NiAs-type TiS (uniaxial ε_[1-100] = -3.6%, ε⊥ = 0) was studied in PET-MAD-S 1.6 (machine-learned potential) (remark: without LO-TO splitting), where its top optical phonon equals 348 cm-1.
tetragonal MnSr2SeO6 (#87) was studied in vdW-DF2 (remark: not the ground state), where its volume equals 13 Å³/atom.
trigonal WVS2Te2 (#156) (at the lattice parameters of NbWS2Te2) was studied in LDA, where its net moment equals 0.1 μB/atom.
Within PET-OMat-S+D3(BJ) (machine-learned potential), rhombohedral AgBa2P (#166) is found to have a bulk modulus of 23 GPa.
Within r2SCAN, monoclinic Ba5N2S2 (#12) is found to have a mean electron mass of 0.39 m_e.
orthorhombic PdK2F3Br (#38) was studied in PBEsol, where its mean electron mass equals 1.20 m_e.
Within r2SCAN, monoclinic KO2Cl (#15) is found to have an energy of formation of -0.8 eV/atom.
As measured, Al2O3 (R-3c) has a band gap of 9.6 eV (XPS valence edge plus core-level electron energy loss onset). Within rMGGAC, Al2O3 (Cmc21) is found to have a computed band gap of 5.3 eV.
tetragonal Y2O2Te (#139) (pressurized to 2.5 GPa) was studied in PBEsol, where its computed band gap equals 1.0 eV.
MgTi2C (R-3m) was studied in r2SCAN, where its volume equals 15 Å³/atom.
When Zn2MgO3 (alloy, P63mc) is measured, the band gap is 3.99 eV (film, optical transmission). Within vdW-DF-cx+U, orthorhombic Zn2MgO3 (#31) is found to have a computed band gap of 2.1 eV.
orthorhombic ordered Cs0.6Li0.4I (#44) was studied in r2SCAN, where its hole mass (harmonic mean over directions) equals 1.011 m_e.
monoclinic InScS3 (#11) was studied in r2SCAN+D3(BJ)+SOC, where its energy of formation equals -1.5 eV/atom.
tetragonal AlInCu2Se4 (#82) was studied in r2SCAN+D3(BJ)-ATM, where its energy of formation equals -0.6 eV/atom.
In the lab, Cu2HgI4 (I-42m) shows a band gap of 1.96 eV (film, optical measurement). Within LAK, β-Cu2HgI4 (I-42m) (+1.5% uniaxial strain along [001]) is found to have a computed smallest direct gap of 1.045 eV.
Within r2SCAN, cubic ScY3O (#221) is found to have a density of states within about 0.2 eV of the Fermi level of 1.239 states/eV per atom, a shear modulus (Hill average) of 21.77 GPa, a Young's modulus (Hill average) of 58.96 GPa, an elastic constant C11 of 74.53 GPa, an elastic constant C12 of 64.00 GPa and an elastic constant C44 of 50.09 GPa.
monoclinic Zn2Ge3O8 (#12) was studied in LDA, where its mean electron mass equals 0.26 m_e.
Within r2SCAN, orthorhombic Au2CuTa4 (#65) (at the lattice parameters of Ta4CuNi2) is found to have a lowest optical phonon at the zone centre (negative if imaginary) of 81.03 cm⁻¹.
Sr2GeO4 (P21/m) was studied in r2SCAN+rVV10, where its volume equals 15 Å³/atom.
Within HSE06+D3(BJ), monoclinic BiSbSe2Te (#11) (pressurized to 2 GPa) is found to have a lowest optical phonon at the zone centre (negative if imaginary) of 43.08 cm⁻¹.
Within r2SCAN, tetragonal Ti2SrCa2O7 (#139) (at the lattice parameters of Ca2SrHf2O7) is found to have a lowest optical phonon at the zone centre (negative if imaginary) of -240.6 cm⁻¹, a mean electronic relative permittivity of 4.929, a long-wavelength refractive index (mean over directions) of 2.220 and a birefringence (extraordinary less ordinary index) of -0.020.
Within rSCAN, orthorhombic ordered Ga0.5Al0.5N (#59) (ε_biax = -3% in the (100) plane, all other strains zero) is found to have a computed band gap of 3.1 eV.
Experimentally, CrB4 (Immm) has a = 2.872, b = 4.748, c = 5.486 Å (293 K, diffraction, on the paper's own axes). Experimentally, unstrained CrB4 (Pnnm) has a density of 4.25 g/cm³ (theoretical density). Within r2SCAN, orthorhombic CrB4 (#71) (uniaxially strained by -0.8% along [100]) is found to have a lattice constant a of 2.826 Å, a lattice constant b of 4.739 Å, a lattice constant c of 5.465 Å, a density of 4.322 g/cm³, a mean distance to the nearest neighbour of 1.795 Å and a shortest distance from B to its first shell of neighbours of 1.722 Å.
TaAsP (P4/nmm) was studied in HSE06, where its computed band gap equals 0.0 eV.
Within Hartree-Fock, BaMg2Sb2 (I4/mmm) is found to have a computed smallest direct gap of 5.930 eV.
Within HISS+SOC, In3Ga2AsSb4 (R3m) (-2.25% uniaxial strain along [0001]) is found to have a volume of 30 Å³/atom.
Experiment gives unstrained SiO2 (P41212) a highest zone-centre phonon of 1196 cm⁻¹ (powder, infrared spectroscopy). α-cristobalite SiO2 (P41212) (+3% uniaxial strain along [001]) was studied in r2SCAN (remark: without LO-TO splitting), where its top optical phonon equals 1213 cm-1.
Within r2SCAN, rhombohedral SnPb3Se4 (#166) ((0001)-plane biaxial strain: -1%) is found to have a lattice constant a of 4.297 Å, a lattice constant c of 42.99 Å, a density of 7.655 g/cm³, a mean distance to the nearest neighbour of 3.050 Å, a shortest distance from Sn to its first shell of neighbours of 3.013 Å and a longest distance from Sn to its first shell of neighbours of 3.013 Å.
Within TASK, tetragonal VGaLi2O4 (#82) is found to have a largest spin moment on one atom of 1.952 μB.
Within HSE06, CaSb2SnO6 (R3) is found to have a computed band gap of 4.3 eV.
Within PBEsol, Sn2Ge4SeTe5 (P3m1) is found to have an elastic constant C33 of 53.95 GPa, an elastic constant C44 of 34.43 GPa, a Poisson's ratio (Hill average) of 0.228, a longitudinal speed of sound in a polycrystal of 3.561 km/s, a transverse speed of sound in a polycrystal of 2.114 km/s and an elastic Debye temperature of 232.3 K.
Ca2LaNbO6 (R-3) was studied in PBEsol, where its energy of formation equals -3.1 eV/atom.